Calculated properties

GGA-PBEsol gives MnAs [Pnma] a formation energy per atom of -0.3 eV atom⁻¹. In experiments on MnAs (P63/mmc), the formation enthalpy is -14 kcal/mol (298 K). PBE+SOC predicts that Ni [Fm-3m] has a calculated energy gap of 0.0 eV. As measured, it has a band gap of 0 eV (a metal, no gap). r²SCAN gives IrNiPtCu3 [P3m1] (periodic 2/2 multilayer) a density of states within about 0.4 eV of the Fermi energy of 0.747 states/eV per atom, a spin polarization around the Fermi energy of -27.11 % and a highest spin moment of any atom of 0.793 Bohr magnetons. GGA-PBE gives SrMgZnN2 [P2/c] (2 + 2 superlattice) a mean atomic volume of 14 Å³/atom. RPBE predicts that InScN2 [P3m1] has a calculated energy gap of 1.3 eV. r2SCAN+D3(BJ) predicts that a 2D slab of SnS2 has an ionization potential (IP) of 7.1 eV. GGA-PBEsol gives InGa2P3 [P3m1] a m_e* of 0.09 mₑ. PBE+rVV10L gives Ba2Ag2BiAs [P-6m2] (periodic 1/1 multilayer) a mean atomic volume of 30 Å³/atom. GGA-PBEsol predicts that BaSrTiSnO6 [P4/mmm] (periodic 2/2 multilayer) has a m_e* of 0.64 mₑ. MACE-MPA-0 (machine-learned potential) predicts that HfTiCN [P-6m2] (2 + 2 superlattice) has an elastic tensor component C44 of 104.9 GPa, an isotropic Poisson ratio (VRH) of 0.259, a speed of sound (longitudinal, polycrystalline) of 6.687 km/s, a polycrystalline shear wave velocity of 3.815 km/s and a Debye temperature from elastic constants of 565.0 K. In the lab, HfTiCN (alloy, Fm-3m) shows a Poisson's ratio of 0.21 (sound velocity). GGA-PBEsol gives Fe4Sb2TeSe [P-6m2] (periodic 1/1 multilayer) a formation energy per atom of 0.0 eV atom⁻¹. r²SCAN gives Pd2GeSi [Pmc21] (remark: doubtful: it includes the strain energy of another functional's geometry) a formation energy per atom of -0.5 eV atom⁻¹. GGA-PBEsol gives B2 LiMg [Pm-3m] a formation energy per atom of -0.1 eV atom⁻¹. GGA-PBE predicts that InGaAl4P2As4 [Pmm2] (periodic 2/2 multilayer) has a m_e* of 0.11 mₑ. rev-vdW-DF2 predicts that α-SnS [Pnma] has a mean atomic volume of 25 Å³/atom. Experimentally, SnS (Pnma) has a volume of 24.54 Å³/atom (diffraction). GGA-PBE gives TaWC2 [P3m1] a density of states within about 0.4 eV of the Fermi energy of 0.597 states/eV per atom. RPBE gives FeNiSeTe [P3m1] (3 + 3 superlattice) (remark: doubtful: it includes the strain energy of another functional's geometry) a formation energy per atom of 0.0 eV atom⁻¹. PW91 gives tulameenite (FePt2Cu) (remark: not the ground state) a magnetic moment of 1.0 μB per atom. PW91 gives Fe2Co2PdPtNi2 [Pmmm] (periodic 1/1 multilayer) a magnetic moment of 1.4 μB per atom. r²SCAN gives Mn2Co2SbAs [P-4m2] (periodic 1/1 multilayer) (remark: doubtful: it includes the strain energy of another functional's geometry) a formation energy per atom of -0.2 eV atom⁻¹. GGA-PBEsol gives Hf3ZrSiCN2 [P1] (periodic 2/2 multilayer) a density ρ of 10.37 g/cc, an average distance from each atom to its closest neighbor of 2.180 Å, a lattice parameter a of 5.669 Å, a lattice parameter b of 5.735 Å, a unit-cell parameter c of 7.331 Å and an average nearest-neighbor distance around C (CN = 6) of 2.294 Å. PBE+D3(BJ) predicts that Zn2PI [P3m1] has a mean atomic volume of 25 Å³/atom. HSEsol predicts that a sheet of GaSe (two layers, turned 180°, Se over a hollow) has a calculated energy gap of 2.2 eV. GGA-PBEsol predicts that Al3Ga3P4As2 [Cm] (periodic 1/1 multilayer) has a mean atomic volume of 21 Å³/atom. GGA-PBE gives Cd3ZnS2TeSe [Pm] (periodic 1/1 multilayer) a mean atomic volume of 28 Å³/atom. GGA-PBEsol predicts that YMnCo [Imma] has a mean atomic volume of 15 Å³/atom. GGA-PBE predicts that AgPd [P3m1] (periodic 4/4 multilayer) (remark: doubtful) has a density of states within about 0.4 eV of the Fermi energy of 0.885 states/eV per atom. WC gives β-Mg3As2 [P-3m1] a mean atomic volume of 21 Å³/atom. As measured, Mg3As2 (Pn-3m) has a volume of 22.70 Å³/atom (diffraction). PBE+D3(BJ) predicts that a 2D slab of SnSiCS (2L, parallel, top-layer Sn over bottom-layer S) (remark: doubtful: the gap is so narrow that the bands may be crossed or inverted) has a calculated energy gap of 0.1 eV. GGA-PBEsol predicts that GaAlBiSb [P3m1] (periodic 4/4 multilayer) has a mean atomic volume of 30 Å³/atom. GGA-PBEsol predicts that Nb2AsP [Imm2] has a density of states within about 0.4 eV of the Fermi energy of 0.274 states/eV per atom. PBE+D3(BJ) gives a 2D slab of BiSbTe3 (bilayer, one layer rotated by 180°, Te over deeper-lying Te) a lattice parameter a of 4.294 Å, an average distance from each atom to its closest neighbor of 3.054 Å, a thickness d from the bottommost to the topmost atom of 17.79 Å and a distance between the centres of the two layers of 10.29 Å.